First-principles data

LDA gives Zn$_7$W in Fm$\bar{3}$m a bulk modulus of 140 GPa.

PBEsol+D3(BJ) predicts that CsSrBi in P4/nmm (remark: without LO-TO splitting) has a top optical phonon of 141 cm-1.

PBEsol gives LaIrPdSb2 in P4/nmm (-4.5% uniaxial strain along [001]) a volume of 21.7 Å³/atom.

r2SCAN+SOC gives V2IrRh in Cmmm a density of states within about 0.2 eV of the Fermi level of 0.544 states/eV per atom.

HSEsol predicts that RhZrLiSi in F$\bar{4}$3m has a lowest optical phonon at the zone centre (negative if imaginary) of 220.2 cm⁻¹.

HSEsol+SOC predicts that SnCr$_4$ in I4/m has a density of states within about 0.2 eV of the Fermi level of 0.326 states/eV per atom.

PBEsol predicts that BiCa$_8$SbTe$_4$Br$_2$ in C222 has a hole mass (harmonic mean over directions) of 0.255 m_e.

HISS gives ZnMg$_5$ in Amm2 (+2% biaxial strain parallel to (100)) a volume of 21.9 Å³/atom.

r²SCAN gives PbInZn$_4$Si$_2$As$_8$ in Amm2 (-1% [010] uniaxial strain) a longest distance from In to its first shell of neighbours of 2.634 Å and a mean transverse strain of 0.371 %.

PBEsol predicts that Ni$_3$PdB$_2$ in Fmm2 (-1% [100] uniaxial strain) has a volume of 9.3 Å³/atom.

PBEsol predicts that ZrNi2Al5 in I4/mmm has a density of states within about 0.2 eV of the Fermi level of 0.305 states/eV per atom.

PET-OMat-S (machine-learned potential) predicts that La3IrCuNiAl3 in P-62m has a shear modulus (Hill average) of 26.58 GPa, a Young's modulus (Hill average) of 71.16 GPa, an elastic constant C11 of 92.49 GPa, an elastic constant C12 of 52.06 GPa, an elastic constant C13 of 65.55 GPa and an elastic constant C33 of 127.0 GPa.

r2SCAN+SOC predicts that La$_5$CaS$_8$ in I$\bar{4}$ has an energy of formation of -2.50 eV/atom.

PET-OMat-S+D3(BJ) (machine-learned potential) gives TiSn$_4$S$_4$Se$_6$ in P3m1 an elastic constant C44 of 8.56 GPa and a Poisson's ratio (Hill average) of 0.290.

r²SCAN gives In2Al2NAs3 in Cmmm a volume of 18.4 Å³/atom.

Measurements on unstrained Mg2GeO4 (Fd-3m) find a refractive index of 1.769 (powder, at 589 nm, grain immersion in white light). HSE06+BSE gives magnesium orthogermanate in I$\bar{4}$2d (+1.5% biaxial strain parallel to (001)) a refractive index at 589 nm with excitons of 1.785.

HSE06 gives AlIn$_2$Se$_4$ in I$\bar{4}$2m a density of states within about 0.4 eV of the Fermi level of 0.271 states/eV per atom.

r2SCAN+D3(BJ) predicts that C10Cl4N4S4 in P21/c has a volume of 17.0 Å³/atom.

r2SCAN+D3(BJ) gives Nb2WHfO8 in Cmmm, orthorhombic a calculated band gap of 0.00 eV.

BEEF-vdW gives KHSe in P2$_1$/m (with the lattice vectors of RbHSe) a shear modulus (Hill average) of 3.95 GPa, a Young's modulus (Hill average) of 9.77 GPa, a Poisson's ratio (Hill average) of 0.237, a longitudinal speed of sound in a polycrystal of 2.355 km/s and a transverse speed of sound in a polycrystal of 1.382 km/s.

PBEsol predicts that NbHfPb$_2$O$_6$ in Fm$\bar{3}$m has a density of states within about 0.2 eV of the Fermi level of 0.418 states/eV per atom.

PBEsol gives Nb$_2$Se$_3$ in P2$_1$/m (shear strain of +1.5% between the [001] and [010] directions) a density of states within about 0.2 eV of the Fermi level of 0.441 states/eV per atom, an energy relative to the unstrained cell of 0.762 meV/atom and a shear stress of 0.831 GPa.

r²SCAN predicts that Cd$_2$Cu$_2$SSe$_3$ in Cmmm has a density of states within about 0.2 eV of the Fermi level of 0.482 states/eV per atom.

PBEsol predicts that NiPt$_2$Ru$_3$ in P3m1 has a volume of 13.5 Å³/atom.